| compound | space group | system | experiment | theory | remark | result |
|---|---|---|---|---|---|---|
| Al5As4GaSb2 | P-4m2, tetragonal | - | - | r2SCAN+rVV10 | - | magnetization M 0.00 μB per atom |
| pyrochlore La2Hf2O7 | Fd-3m | - | density 7.84 g/cm³ (pyrochlore) | r2SCAN | - | theoretical density 7.93 g/cm^3; energy relative to the most stable decomposition products -70 meV per atom; cohesive energy (E_coh) 7.53 eV atom⁻¹ |
| AsRb2SbZn2 | Pmmn, orthorhombic | - | - | r2SCAN+rVV10 | - | cell volume per atom 30.4 Å3/atom |
| quartz-type GeO2 | - | - | GeO2 (amorphous): linear thermal expansion coefficient 7.7 10⁻⁶/K (mean coefficient) | r2SCAN | - | r2SCAN full-QHA average linear CTE at room temperature 8.2 ppm/K; percentage of the positive CTE contribution offset by negative-Grüneisen modes at room temperature (r2SCAN) 5 %; lowest linear thermal expansion coefficient in any direction at room temperature (r2SCAN) 2.2 ppm/K; maximum coefficient of linear thermal expansion in any direction at room temperature (r2SCAN) 11.0 ppm/K |
| BrLa4O2Os2SbSi2 | P4/nmm, tetragonal | - | - | r2SCAN+rVV10 | - | enthalpy of formation -1.90 eV atom⁻¹ |
| CaHf2N4Y | R-3m, rhombohedral | - | - | r2SCAN | - | magnetization M 0.00 μB per atom |
| MoTe4W (11-28) surface | P-6m2, hexagonal | - | - | r2SCAN+rVV10 | perhaps lowered by a distortion | surface energy σ 0.79 J/m² |
| Bi2LaNO3 | P2_1/m, monoclinic | - | - | r2SCAN+rVV10 | - | cell volume per atom 18.3 Å3/atom |
| MnTi4O10 | I41/a | - | - | r2SCAN+U | - | enthalpy of formation -2.98 eV atom⁻¹ |
| Pb2BeSi2O7 | P-421m | - | - | r2SCAN | - | magnetization M 0.00 μB per atom |
| Cs3Nb8O12 (001) surface | I4/mmm, tetragonal | - | - | r2SCAN | - | vacuum work function 0.72 eV |
| Co3Ga3Ge | R-3m, rhombohedral | - | - | r2SCAN | - | elastic shear modulus 77 GPa; modulus of elasticity 200 GPa |
| B10Fe7Mn3 | Pccn, orthorhombic | - | - | r2SCAN | - | largest local moment 2.31 Bohr magnetons; μ0M 1.38 T; unsigned degree of spin polarisation at EF 26 %; min(E_non-FM) − EFM 16 meV per magnetic atom |
| O5Sb2Si (100) surface | Cmc2_1, orthorhombic | - | - | r2SCAN | - | ionisation energy 7.39 eV |
| AsS3Sm3 | R3c, rhombohedral | - | - | derived from a search for surface states (r2SCAN+rVV10) | may differ on a face or cut of like energy; 4f levels left out | surface-to-bulk band gap ratio (semilocal DFT) 35 % |
| Rh2Zr (001) surface | Pnma, orthorhombic | - | - | the study of adsorption in HSE06 (starting from r2SCAN's structures) | - | energy of hydrogen adsorption with the Heyd–Scuseria–Ernzerhof (HSE06) functional -0.98 eV; adsorption energy E_ads of OH calculated with the HSE06 hybrid functional -0.96 eV; HSE06-calculated ΔE_H* − ΔE_OH* -0.03 eV |
| AgBa2O5P | Pbcm, orthorhombic | - | - | HSE06 | - | calculated E_gap 3.50 eV |
| Cu3O4Rb2 (100) surface | C2/m, monoclinic | - | - | r2SCAN+U+rVV10 | - | ionisation energy 1.36 eV |
| AlFeIr3Li | P3m1, trigonal | - | - | r2SCAN | - | K0 222 GPa |
| griceite (FLi) | - | pH: 7 | - | a Pourbaix diagram (r2SCAN, with tabulated energies of ions and oxides) | - | Pourbaix decomposition energy at pH 7 and 1.23 V 0.29 eV atom⁻¹; mole fraction of constituent elements other than O and H leached or evolved as gas at 1.23 V, pH 7 100 %; PBR based on oxygen-containing solid products (pH 7, 1.23 V) 0.0 |
| N4SrZr3 (01-18) surface | R-3m, rhombohedral | - | - | r2SCAN | - | vacuum work function 1.78 eV |
| Cd4ZnTe5 | I-4 | - | - | DD-r2SCANH with spin-orbit coupling | - | Eg^dir − Eg (DD-r2SCANH) 0.00 eV |
| PbS2 | I4/mcm, tetragonal | - | - | rev-vdW-DF2, with faces that a learned potential relaxed and DFT didn't | - | formation energy of a 5 nm nanoparticle from MLIP-relaxed slabs (no DFT relaxation) -0.292 eV atom⁻¹ |
| CdO2Zn | I-42d, tetragonal | - | - | HSE06 | - | calculated Eg^dir 1.48 eV; theoretical density 6.25 g/cm^3; energy relative to the most stable decomposition products 30 meV per atom |
| Br9CaCs3Sn2 (001) surface | Ima2, orthorhombic | - | - | r2SCAN+rVV10 | - | surface energy σ 0.24 J/m² |
| Eu4Hf13N21 | C2/m, monoclinic | - | - | PBEsol | - | theoretical density 11.25 g/cm^3; energy relative to the most stable decomposition products 19 meV per atom; N(EF) 0.68 per eV per atom |
| As4CaEu2 | Fdd2, orthorhombic | - | - | r2SCAN+rVV10 | - | cell volume per atom 25.2 Å3/atom |
| Hf3Ni7 | P-1 | interstitial C | - | r2SCAN | - | binding energy Eb of one inserted C atom -0.28 eV; V(host + one C atom) − V(host) 6.1 Å^3; change in the cell's net magnetic moment due to a single carbon interstitial 0.00 Bohr magnetons |
| TiMo2In2C2 | P63/mmc | - | - | PBEsol | - | calculated E_gap 0.00 eV |
| olivine-type Mg2S4Sn | - | - | - | r2SCAN | - | cell volume per atom 21.9 Å3/atom |
| HfTe4 | P21/m | - | - | r2SCAN+D4 | - | exfoliation energy normalised by in-plane area 12.7 meV/Å² |
| Cd2Al2O5 | Cc | (411) surface | - | r2SCAN | may be polar | surface energy σ 1.38 J/m² |